First-principles data

Bi2Cl (Pnma) by HSEsol -> computed bandgap energy 0.43 eV
SnKSb (P6$_3$mc) by DFT-HSE06 -> computed bandgap energy 0.72 eV [observed: optical gap 0.54 eV (from a Tauc plot for an indirect gap, at an unstated temperature, by diffuse reflectance)]
CaPtSb (Pnma) by DFT-r2SCAN -> computed bandgap energy 0.00 eV
SbOCl$_5$ (R3) by r2SCAN+D3 -> computed bandgap energy 2.27 eV
Ti$_2$ZnMgO$_6$ (R3) by DFT-HSE06 -> computed bandgap energy 5.05 eV
BaCl$_2$F$_8$ (I422) by DFT-r2SCAN -> computed bandgap energy 4.00 eV
BeHgF$_4$ (I4$_1$/amd) by r2SCAN+rVV10 -> computed bandgap energy 3.70 eV
TlBaCuS3 (Cmcm) by DFT-HSE06 -> computed bandgap energy 0.28 eV